Calculated properties

Within r²SCAN, a neutral Se vacancy in In5As3Se3 in Cm is found to have a net moment change per monovacancy (ΔM_vac) of 0.00 Bohr magnetons.
Within r²SCAN, NaLi2BO3 in Pmmn is found to have a modulus of rigidity of 28 GPa and an elastic modulus (E) of 71 GPa.
Sc4O in P2/m, #10 was studied in r²SCAN, where its heat of formation equals -1.26 eV atom⁻¹.
Within r2SCAN+rVV10, BaLa2ZnS5 in I4/mcm, #140 is found to have a shallow-donor binding energy in the hydrogenic effective-mass approximation of 25.7 meV, an a_B* of a hydrogen-like donor of 14.1 Å and a static permittivity ε_s in the screened Coulomb potential of a point charge of 19.6.
Within r²SCAN, Ti6Ga2O in P-3m1, #164 is found to have a density ρ of 5.57 g cm⁻³, a formation energy with respect to competing phases of 9 meV/atom, an atomization energy per atom of 5.04 eV atom⁻¹ and an electronic density of states at the Fermi level N(E_F) of 0.70 per eV per atom.
Zn16CrW7O32 in C2, #5 was studied in r2SCAN+U, where its cell volume per atom equals 13.1 Å³/atom.
Within r2SCAN+U, a neutral V vacancy in Gd3YV4O16 in C222 is found to have a net moment change per monovacancy (ΔM_vac) of -1 Bohr magnetons.
La5Te3 in Pnma, #62 was studied in r²SCAN (remark: the magnetic order is undecided), where its net magnetization equals 0.10 μ_B/atom.
The (10-13) surface of CaZnPb in P63mc was studied in r²SCAN, where its surface energy σ equals 0.79 J/m^2.
Sr2ScMoO6 in P21/c, #14 was studied in r²SCAN, where its heat of formation equals -3.10 eV atom⁻¹.
NbSn2 in P6222, #180 was studied in r²SCAN, where its cell volume per atom equals 20.7 Å³/atom. As measured, NbSn2 (Fddd) has a volume of 22.12 Å³/atom (diffraction).
Within r²SCAN, the (001) surface of KSrBi2 in P4/mmm is found to have a vacuum work function of 1.38 eV.
Sc3Ge in P42/n was studied in r²SCAN, where its heat of formation equals -0.57 eV atom⁻¹.
chalcopyrite BeGeP2 was studied in r2SCAN+rVV10, where its calculated E_g^dir equals 1.48 eV.
CaNi2Zn3 in P6/mmm, #191 was studied in r2SCAN+rVV10, where its cell volume per atom equals 15.2 Å³/atom.
Ca2CuO3 in Immm, #71 was studied in r2SCAN+rVV10, where its maximum local magnetic moment equals 0.48 Bohr magnetons, its magnetisation μ_0M equals 0.00 T and its energy gain of the FM state over the most stable alternative spin configuration equals -85 meV per magnetic atom. When it is measured, the ordered moment is 0.1 μB (for Cu, approximate value).
BaNd2NiO5 in Immm was studied in r2SCAN+U, where its bulk modulus B equals 132 GPa.
Within HSE06, FeVTe2 in P-3m1, #164 is found to have a calculated E_g^dir of 1.20 eV, a density ρ of 6.47 g cm⁻³ and a formation energy with respect to competing phases of 29 meV/atom.
Within r²SCAN, InB3O6 in C2, #5 is found to have a density ρ of 3.37 g cm⁻³, a formation energy with respect to competing phases of 43 meV/atom and an atomization energy per atom of 6.17 eV atom⁻¹.
Ag3PSe4 in Pmn21, #31 was studied in r²SCAN (remark: no self-trapped carrier was found), where its self-trapping energy of the hole polaron equals 0.00 eV.
A neutral vacant N site in Ba2W2N5 in C2/m, #12 was studied in r²SCAN, where its net moment change per monovacancy (ΔM_vac) equals 0.00 Bohr magnetons.
Within r²SCAN, CaHf(BO3)2 in R-3 is found to have a r2SCAN high-frequency relative permittivity of 3.20.
MgZn2Te3 in Imm2, #44 was studied in r²SCAN, where its bulk modulus B equals 45 GPa.
Zn3Ta2O8 in C2/c, #15 was studied in r²SCAN, where its modulus of rigidity equals 46 GPa and its elastic modulus (E) equals 123 GPa.
Within r²SCAN, skutterudite PrRu4Sb12 is found to have a heat of formation of -0.38 eV atom⁻¹.
Hf3SnO8 in P2, #3 was studied in r2SCAN+rVV10, where its density ρ equals 8.98 g cm⁻³, its formation energy with respect to competing phases equals 40 meV/atom and its atomization energy per atom equals 7.21 eV atom⁻¹.
Within r2SCAN+rVV10, CdRh2O4 in Fd-3m is found to have a net magnetization of 0.00 μ_B/atom.
Sr2AuSb in Fm-3m, #225 was studied in r2SCANh, where its net magnetization equals 0.00 μ_B/atom.
Within HSE06 with spin-orbit coupling, BiSbTe3 in R3m, #160 is found to have a calculated electronic band gap of 0.06 eV.
Within HSEsol, CaMg12Cd3Te16 in I-43m is found to have a cell volume per atom of 33.8 Å³/atom.
Within r²SCAN, the Pt5Ge (023) surface in C2/m, #12 is found to have a ΔE_H* (r2SCAN) of -0.51 eV, an E_ads of CO (r2SCAN) of -1.921 eV and a r²SCAN adsorption energy difference ΔE_H − ΔE_CO of 1.41 eV.
Cs2MnS2 in Ibam was studied in r2SCAN+rVV10, where its bulk modulus B equals 25 GPa.